Calculated properties

At the r2SCANh level, coloradoite (mercury telluride) (4 GPa) shows a volume of 32.5 Å³ per atom. As measured, HgTe (F-43m) at ambient pressure has a volume of 34.01 Å³/atom (diffraction).
According to DFT-PBEsol, TaAuCuZn in F-43m has a volume of 15.1 Å³ per atom.
At the DFT-r2SCAN level, ordered Hg<sub>0.25</sub>Mg<sub>0.75</sub>S<sub>0.25</sub>Te<sub>0.75</sub> in Amm2 shows a volume of 31.4 Å³ per atom.
According to DFT-PBEsol, indium tantalate (InTaO<sub>4</sub>) in Cmmm (-1% [100] uniaxial strain) has a volume of 12.3 Å³ per atom. As measured, unstrained InTaO4 (P2/c) has a volume of 11.98 Å³/atom (diffraction).
At the DFT-PBEsol level, Ta3Ru in Cmcm shows a volume of 16.4 Å³ per atom.
According to optPBE-vdW, Hf2ZrAu3Ag3Zn3 in Imm2 has a volume of 18.0 Å³ per atom.
According to DFT-r2SCAN, Tl<sub>2</sub>AsBi in I-42d has a volume of 35.6 Å³ per atom.
According to DFT (LDA), BaAuNiGa in R3m has a volume of 22.1 Å³ per atom.
According to GFN1-xTB (tight binding), ordered ZrSe<sub>0.75</sub>S<sub>0.25</sub> in I4mm (remark: doubtful: it relaxed to a cell whose proportions differ from the given one's by over 8%) has a volume of 21.6 Å³ per atom.
According to DFT-HSE06, AgNi<sub>3</sub>Al<sub>4</sub> in Cmmm has a volume of 12.8 Å³ per atom.
According to DFT-r2SCAN, Pd<sub>5</sub>Sn in C2/m (under biaxial strain of -1.5% in the (010) plane) has a volume of 15.5 Å³ per atom.
At the DFT-PBEsol level, Mg2AgInTe4 in I-42m shows a volume of 33.2 Å³ per atom.
At the r2SCAN+D3(BJ)+SOC level, La2Y2GePTe2 in P2/m shows a volume of 29.0 Å³ per atom.
At the DFT-r2SCAN level, AgTlSnCl<sub>5</sub>F in P1 shows a volume of 27.4 Å³ per atom.
At the HISS level, NbTiMo4 in Cmmm shows a volume of 15.7 Å³ per atom.
At the OFR2 level, SnSi<sub>4</sub>C in Imm2 (12 GPa) shows a volume of 16.7 Å³ per atom.
At the PET-OMat-S (machine-learned potential) level, Ti<sub>6</sub>Nb<sub>2</sub>VZn<sub>3</sub> in Cmmm (under biaxial strain of +2.4% in the (001) plane) shows a volume of 16.5 Å³ per atom.
According to DFT-r2SCAN, InBPAs in Pmm2 has a volume of 19.0 Å³ per atom.
At the PET-OMAD-S (machine-learned potential) level, Ta<sub>2</sub>HfW<sub>5</sub> in Pmm2 shows a volume of 16.9 Å³ per atom.
At the DFT-PBEsol level, RbCdIrCl6 in P312 shows a volume of 29.3 Å³ per atom.
At the DFT-HSE06 level, HfSc<sub>3</sub>Ir<sub>2</sub> in Fmm2 shows a volume of 20.2 Å³ per atom.
According to r2SCAN-L, Ga<sub>3</sub>BN<sub>3</sub>As in P3m1 has a volume of 13.0 Å³ per atom.
At the rVV10 level, Hf<sub>2</sub>TiSe<sub>3</sub>Te<sub>3</sub> in P3m1 (1 GPa) shows a volume of 26.7 Å³ per atom.
At the AM05 level, ordered In<sub>0.4</sub>Ga<sub>0.6</sub>N in I-4m2 shows a volume of 12.9 Å³ per atom.
According to vdW-DF3-opt1, MgSc<sub>2</sub>Se in R-3m has a volume of 22.3 Å³ per atom.
According to DFT-PBEsol, YAu<sub>5</sub> in P-62m has a volume of 18.4 Å³ per atom.
According to SCAN+rVV10, ordered MgSn<sub>0.5</sub>Ge<sub>0.5</sub>P<sub>2</sub> in I-4 has a volume of 23.2 Å³ per atom.
According to PET-OMat-S (machine-learned potential), IrPtAg2Cu6 in Pm has a volume of 13.8 Å³ per atom.
According to DFT (LDA), MoGe in P4/nmm has a volume of 14.6 Å³ per atom.
According to PET-OMAD-S (machine-learned potential), RuIr<sub>3</sub> in Pmmm has a volume of 13.9 Å³ per atom.
At the DFT-r2SCAN level, Ba<sub>10</sub>CaLa in I4/mmm shows a volume of 59.8 Å³ per atom.
According to r2SCAN+D3(BJ), As2SSe2 in C2/m has a volume of 22.0 Å³ per atom.